formula  symmetry  case  method  volume [Å³ per atom]  measured
EuYbSnCl6  P-6  -  r²SCAN+rVV10  23.4  -
Ac₂IrHg  R3m  -  DFT-r2SCAN  32.7  -
brucite magnesium hydroxide  -  -  r²SCAN+rVV10  7.8  volume = 8.15 Å³/atom (diffraction)
Na₅Pb₃Sb  P6₃/mcm  -  DFT-r2SCAN  28.3  -
SrBi₃  I4/mmm  -  DFT-r2SCAN  32.6  -
Heusler Rh2ZrSn  Fm-3m  -  DFT-PBE  17.4  -
Li₃MgPtAu₃  R3̄m  -  DFT-r2SCAN  15.0  -
Na9H4F5  Immm  -  HSE06+D3  12.1  -
ScHf2Ru3Si3  Amm2  -  r²SCAN+rVV10  15.4  -
ScZr₂Se₃  P3̄m1  -  DFT-r2SCAN  20.4  -
YbCu2Al2  I4/mmm  -  DFT-r2SCAN  17.1  -
osmium diphosphide (OsP₂)  P2₁/m  NSP calculation  DFT-r2SCAN  16.1  OsP2 (Pnnm): volume = 14.45 Å³/atom (120 K, diffraction)
HgICl  I2₁2₁2₁  -  HSE06+D3  34.2  -
InTaS₂  P6̄m2  -  DFT-r2SCAN  20.9  -
Cs₃Ta₃O₆(BO₃)₂  P31m  -  r²SCAN+rVV10  13.8  -
RaBe₂N₂  I4/mcm  -  DFT-r2SCAN  14.2  -
RaBaPb₂  Amm2  -  DFT-r2SCAN  43.5  -
RbNbB₂O₆  Cc  -  DFT-r2SCAN  13.9  RbNbB2O6 (Pc): volume = 13.71 Å³/atom (diffraction)
Cs₂CaGeI₆  Amm2  -  r²SCAN+rVV10  44.0  -
NIO5  Cm  -  r²SCAN+rVV10  17.2  -
ThZrBr₈  C2  -  r²SCAN+rVV10  34.5  -
IBrCl2  P-1  -  rev-vdW-DF2  31.8  -
Ba2TiO4  Cmcm  -  DFT-r2SCAN  15.4  Ba2TiO4 (P21/c): volume = 17.65 Å³/atom (diffraction)
Nd₃AgSnS₇  P6₃  NSP calculation  DFT-r2SCAN  23.1  -
YCdSn  P4/nmm  -  DFT-r2SCAN  25.4  -
Rb₂Pb₂Si₄O₁₁  P1̄  -  DFT-r2SCAN  16.9  -
SrAu2GeS4  P-421c  -  r²SCAN+rVV10  22.9  -
CsYO₂  I4̄2d  -  DFT-r2SCAN  23.7  -
Sr₂Th₂Cu₄Si  P3̄m1  -  DFT-r2SCAN  26.4  -
KGeH3  P21/m  -  r²SCAN+rVV10  16.1  -
Li₃ZnSbO₅  Cm  -  DFT-r2SCAN  9.6  -
titanium dioxide (TiO₂)  I4/mmm  -  DFT-r2SCAN  11.9  TiO2 (P42/mnm): volume = 10.40 Å³/atom (diffraction)